* Ti4AlN5 (R-3m): SevenNet-l3i5 (machine-learned potential) (remark: without LO-TO splitting) highest optical phonon frequency at Γ 657 cm^-1
* AlBP2 (Amm2): PBE+D3(BJ) atomic volume 18.7 Å³ per atom
* alpha-PbO2-type GeO2 (Pbcn): PBE atomic volume 9.7 Å³ per atom [experimental value: GeO2 (P42/mnm): volume 9.22 Å³/atom (diffraction)]
* intermetallic FeCoNi2 (R-3m): SevenNet-l3i5 (machine-learned potential) lowest Γ-point phonon frequency excluding acoustic modes (imaginary reported as negative) 92.00 cm^-1
* KBiS2 (R-3m): PW91 atomic volume 27.8 Å³ per atom [experimental value: volume 27.18 Å³/atom (293 K, diffraction)]
* WMoAl10 (P312): EAM (force field) bulk modulus K 69 GPa
* half-Heusler ZrCoBi: r2SCAN formation energy per atom -0.44 eV/atom
* CuInOS (R3m): PBEsol unit-cell parameter a 3.509 Å, lattice parameter c 16.45 Å, density 6.430 g/cm³, average nearest-neighbor distance ⟨dNN⟩ 2.226 Å
* InAlPAs (P3m1), (0001) in-plane biaxial strain of -2.4%, no out-of-plane cell relaxation: GFN1-xTB (tight binding) strain energy per atom 13.10 meV atom⁻¹, ⟨σ∥⟩ (tension positive) -3.953 GPa
* Y2InBN4 (Cm): r2SCAN+rVV10 atomic volume 17.4 Å³ per atom
* scandium tantalum niobium nitride Sc2TaNbN4 (P3m1), under biaxial strain of +1.2% in the (11-20) plane: PET-OMat-S (machine-learned potential) atomic volume 11.2 Å³ per atom
* intermetallic GaAl (Pm-3m): LAK formation energy per atom 0.21 eV/atom
* sodium lanthanum iodide NaLaI4 (Pmc21): PET-MAD-S 1.6 (machine-learned potential) formation energy per atom -1.80 eV/atom
* Sc3In2Al3N8 (Cm): r2SCAN unit-cell parameter a 9.752 Å, cell length b 4.453 Å, lattice parameter c 8.820 Å, density 5.422 g/cm³, average nearest-neighbor distance ⟨dNN⟩ 2.082 Å, cell angle beta (conventional cell) 116.9 °
* bismuth telluride (Bi2Te3) (R-3m): LDA atomic volume 33.1 Å³ per atom [experimental value: volume 33.87 Å³/atom (diffraction)]
* magnesium tin zinc oxide MgSn3Zn2O6 (P3m1): r2SCAN+rVV10 CBM effective mass 0.59 m_0